Simulation summary

formula  space group  case  method  result  experiment
tetragonal plutonium tetrafluoride  I41/amd  -  DFT (r2SCAN)  volume 15.4 A^3/atom  -
monoclinic thallium tungstate  C2  -  r²SCAN+rVV10  shear modulus G 12 GPa; Young modulus 31 GPa  -
rhombohedral PtRh2Te4  R-3m  -  r²SCAN+rVV10  ρ 9.33 g/cc; cohesive energy (E_coh) 4.26 eV/atom; total DOS at the Fermi energy 0.479 per eV per atom  -
rhombohedral CaY3H6  R-3m  -  DFT (r2SCAN)  volume 14.5 A^3/atom  -
orthorhombic Ca2Ag2Pb  Immm  -  DFT (r2SCAN)  theoretical VBM–CBM gap 0.00 eV  -
tetragonal KCuMoS4  I-4  -  DFT (r2SCAN)  volume 25.0 A^3/atom  -
tetragonal SrCuO2  P42/mmc  element: Cu  PBEsol+U+V  mean U_LR 10.25 eV; average metal–ligand intersite Hubbard V from linear response 1.36 eV; PBEsol+U+V d-orbital weight at the VBM 6 %  -
orthorhombic K2NiO3  Cmcm  -  r²SCAN+U  largest site-resolved magnetic moment 1.86 μ_B; volume magnetization μ_0M 0.00 T; energy of the lowest non-ferromagnetic order relative to the ferromagnetic state -184.3 meV per magnetic atom  -
tetragonal Cs2CrI2Cl4  I4/mmm  -  r²SCAN+U  theoretical VBM–CBM gap 0.00 eV  -
FeBrCl2  C2/m  -  r²SCAN+U  E_f -0.92 eV/atom  -
K2NiIrO6  C2/c  -  r²SCAN+U  largest site-resolved magnetic moment 0.91 μ_B; volume magnetization μ_0M 0.00 T; energy of the lowest non-ferromagnetic order relative to the ferromagnetic state -13 meV per magnetic atom  -
cubic K6BeSi8  Pa-3  -  hybrid DFT (HSE06)  theoretical VBM–CBM gap 2.28 eV  -
orthorhombic CoNbTe2  Cmce  -  DFT (r2SCAN)  volume 23.9 A^3/atom  volume = 22.05 Å³/atom (diffraction)
monoclinic EuGaF5  P21  -  the Hubbard-I limit (on PBEsol, with multiplets scaled to measurement)  valency of the f-element ion within the Hubbard-I approximation 2  -
monoclinic Sr3Sm2Zr4F28  P21/c  -  PBE0  ρ 3.21 g/cc; E_hull (compound itself excluded from the hull) 21 meV atom⁻¹  -
orthorhombic BaSbBr  Pnma  -  DFT (PBE)  E_f -1.45 eV/atom  -
defect chalcopyrite HgGa2Te4  I-4  -  r²SCAN+rVV10  magnetization M 0.00 μB per atom  -
hexagonal Mn2VSe3  P63/mcm  -  DFT (r2SCAN)  largest site-resolved magnetic moment 4.33 μ_B; volume magnetization μ_0M 0.00 T; energy of the lowest non-ferromagnetic order relative to the ferromagnetic state -165 meV per magnetic atom  -
tetragonal Sr2PtHfO6  I4/m  -  DFT (r2SCAN)  E_f -2.70 eV/atom  -
tetragonal Sc(OH)2Br  P42212  -  r²SCAN+rVV10  E_f -2.05 eV/atom  -
orthorhombic CuAsSe  Pnma  -  r²SCAN+rVV10  volume 21.1 A^3/atom  CuAsSe (Pbcn): volume = 21.29 Å³/atom (diffraction)
monoclinic RbNaPb2Se3  C2  -  hybrid DFT (HSE06)  theoretical VBM–CBM gap 1.96 eV  -
trigonal K2LiRhBr6  P-3m1  -  r²SCAN+rVV10  E_f -1.36 eV/atom  -
monoclinic PbSn2BrF5  Cm  -  r²SCAN+rVV10  volume 18.3 A^3/atom  -
tetragonal potassium tetrachlorochromate(II)  P4/mmm  -  r²SCAN+U+rVV10  volume 28.9 A^3/atom  -
monoclinic Ba2IrCuGe2  P21  -  DFT (PBE)  volume 25.9 A^3/atom  -
cubic LiY2Ge  Fm-3m  -  DFT (r2SCAN)  magnetization M 0.00 μB per atom  -
rhombohedral LiAlB2  R3m  -  DFT (r2SCAN)  bulk elastic modulus 89 GPa  -
orthorhombic LaEuO2Se  Cmcm  -  the Hubbard-I limit (on PBEsol, with multiplets scaled to measurement)  valency of the f-element ion within the Hubbard-I approximation 3; energy to transfer an electron from the valence band to the f shell (Hubbard-I) 2.1 eV  -
hexagonal NaMo3Se3  P63/m  -  DFT (r2SCAN)  ρ 6.08 g/cc; E_hull (compound itself excluded from the hull) -55 meV atom⁻¹; cohesive energy (E_coh) 4.40 eV/atom  -
rhombohedral Cs2Tl5Br7  R-3m  -  hybrid DFT (HSE06)  theoretical VBM–CBM gap 3.64 eV  -
tetragonal NiPd  I41/amd  -  DFT (r2SCAN)  E_f 0.04 eV/atom  -